We ran PET-OMat-S (machine-learned potential) on an atomically thin sheet of BiTeCl (bismuth telluride chloride) and found that its mean in-plane Young's modulus of the sheet is 27.35 N/m.

We ran MACE-MPA-0 (machine-learned potential) on rhombohedral ordered Al₀.₅Ga₁.₅Te₃ in R3̄ and found that its volume is 27.4 Å³ per atom.

We ran r²SCAN on trigonal PbSi₃CGe₃ in P3m1 and found that its formation energy is 0.31 eV per atom.

When orthorhombic ordered CaNbSn₀.₅Ge₀.₅ in Cmcm (under uniaxial strain of +0.5% in the [010] direction) is calculated with r²SCAN, the lattice constant a is 5.829 Å, the lattice constant b is 16.69 Å, the lattice constant c is 5.822 Å, the density is 5.363 g/cm³, the mean distance to the nearest neighbour is 2.902 Å and the shortest distance from Sn to its first shell of neighbours is 2.930 Å.

When hexagonal V₄AuAlB₂ in P6̄m2 (lattice parameters set to V₄AuAlC₂ values) is calculated with MACE-MPA-0 (machine-learned potential), the elastic constant C44 is 84.80 GPa, the Poisson's ratio (Hill average) is 0.352, the longitudinal speed of sound in a polycrystal is 5.643 km/s, the transverse speed of sound in a polycrystal is 2.693 km/s and the elastic Debye temperature is 389.5 K.

When cubic K₂ZrTaO₆ in Fm3̄m ((001) biaxial strain, ε = +0.75%) is calculated with SevenNet-l3i5 (machine-learned potential), the volume is 14.3 Å³ per atom.

We ran PBEsol on SrPd3Ge in Imma and found that its elastic Debye temperature is 251.0 K.

We ran PBEsol on triclinic MnTiF₆ (manganese(II) hexafluorotitanate) in P1̄ ((010) biaxial strain, ε = -2%) and found that its volume is 13.8 Å³ per atom.

When orthorhombic MgNiGaO₄ in Imma ((100) biaxial strain, ε = -0.5%) is calculated with MACE-MPA-0 (machine-learned potential), the energy relative to the unstrained cell is 0.483 meV/atom and the mean in-plane stress, positive in tension is -1.507 GPa.

When rhombohedral NdHI₂ in R3m is calculated with HSE06+D3(BJ) (remark: not the ground state), the magnetic moment is 0.75 μB per atom.

We ran MACE-MPA-0 (machine-learned potential) on trigonal ZnS (zinc sulphide) in P3m1 (pressure: 2 GPa) and found that its volume is 19.7 Å³ per atom. Experimentally, ZnS (8-layer polytype, P63mc) at ambient pressure has a volume of 19.71 Å³/atom (diffraction).

When rhombohedral Pb₃Nb₂O₈ in R3̄m (lattice parameters set to Ba₃Nb₂O₈ values) is calculated with PBEsol (remark: doubtful), the hole mass (harmonic mean over directions) is 2.622 m_e.